DFT results

LDA+U run on ordered USi₀.₅Ge₀.₅O₄ (space group I-4, no. 82), N dopant on an O site (N_O) (next to 1 Ge), 6.25% N finished: total magnetic moment per cell = 7 μB, largest local magnetic moment (spin contribution) = 1.945 μB
r²SCAN+D3(BJ)-ATM run on CuSe₂Cl (space group P2₁/c, no. 14) finished: calculated band-gap energy = 0.74 eV [expt.: band gap 1.45 eV]
DFT (PBEsol) run on ordered Ga₀.₈Al₀.₂P₀.₈Sb₀.₂ (010) (space group Cm, no. 8), 5.9 Å film finished: electron affinity χ = 5.07 eV
HSE06 hybrid DFT run on ordered Mo₂.₅W₀.₅Si (space group P-4m2, no. 115) finished: calculated band-gap energy = 0.00 eV
DFT (PBEsol) run on VRh₃ (311) (space group Pm-3m, no. 221), 4.5 Å film finished: surface energy per unit area = 2.86 J m⁻²
DFT (PBEsol) run on alpha-uranium trioxide (10-10) (space group P-3m1, no. 164), 9.8 Å film finished: surface energy per unit area = 0.68 J m⁻²
PBEsol+DMFT run on Ta3VW4 (space group P4/mmm), (110) surface, 6.7 Å film finished: max. long-lived d moment (PM state) = 0.327 μB, largest instantaneous d-shell magnetic moment = 1.879 μB, effective mass enhancement = 1.060
LDA+U run on ScNaNb2O7 (space group C2) (remark: doubtful) finished: m_h* (harmonic average over directions) = 3.032 m_0
r2SCAN meta-GGA run on CdCa₄O₅ (space group C2/m, no. 12) finished: V/N = 13.7 Å3/atom
AM05 run on CrIr₂Rh (space group P4/mmm, no. 123), neutral Rh monovacancy (V_Rh), 32-atom cell, from the pure elements (remark: doubtful: it includes the strain energy of another functional's geometry) finished: defect formation energy = 3.40 eV
r2SCAN meta-GGA run on MoBiF₆ (10-10) (space group R-3, no. 148), 4.9 Å film finished: valence band maximum below the vacuum level = 5.38 eV
HSE06 hybrid DFT run on MgTi₅ (11-20) (space group P-6m2, no. 187), 5.8 Å film finished: calculated band-gap energy = 0.00 eV